Computed values

compound  symmetry  case  method  remark  result  experiment
Zn$_4$S$_3$Te  I$\bar{4}$2m  -  DFT-PBEsol  -  mean electronic relative permittivity 6.933; long-wavelength refractive index (mean over directions) 2.633; birefringence (extraordinary less ordinary index) 0.016  -
Sc$_2$TeSe  P$\bar{6}$m2  +1.5% uniaxial strain along [0001]  DFT (r2SCAN)  -  resistivity at 300 K 52.4 μΩ cm  -
fcc Al  -  -3.6% uniaxial strain along [111]  DFT-PBEsol  doubtful: the k-mesh, or the interpolation on it, may be too coarse  volume 15.8 Å³/atom  unstrained Al (Fm-3m): volume = 16.41 Å³/atom (diffraction)
BaCaMo4O8  Amm2  -  hybrid DFT (HSE06)  -  volume 11.7 Å³/atom  -
NiPtH6  R-3  -  DFT (r2SCAN)  -  density 7.198 g/cm³; mean distance to the nearest neighbour 1.608 Å; lattice constant a 4.338 Å; lattice constant c 11.04 Å; mean distance from the H site to its 2 nearest neighbours 1.634 Å  -
Mg$_3$ZnY$_2$Si$_4$  Fmmm  -  PET-MAD-S 1.6 (machine-learned potential)  -  formation energy -0.43 eV/atom  -
InLa$_2$Zn$_3$Al$_4$  P$\bar{4}$m2  -  MS-B86bl  -  density of states within about 0.2 eV of the Fermi level 0.287 states/eV per atom  -
La$_2$Ru$_2$GeSi  P4mm  -  DFT (r2SCAN)  -  lattice constant a 4.290 Å; lattice constant c 7.138 Å; density 7.341 g/cm³; mean distance to the nearest neighbour 2.662 Å  -
RbOsF$_6$  R$\bar{3}$  -  hybrid DFT (HSE06)  without LO-TO splitting  highest zone-center phonon 694 cm-1  -
Cu$_5$InP  P4/mmm  -  PET-OMat-S (machine-learned potential)  -  volume 14.1 Å³/atom  -
CdAs$_2$  I4$_1$22  -1.5% uniaxial strain along [110]  PET-OMat-S (machine-learned potential)  without LO-TO splitting  highest zone-center phonon 243 cm-1  -
Ag$_2$CdSnS$_4$  Pm  -  HISS  -  calculated band gap 1.02 eV  -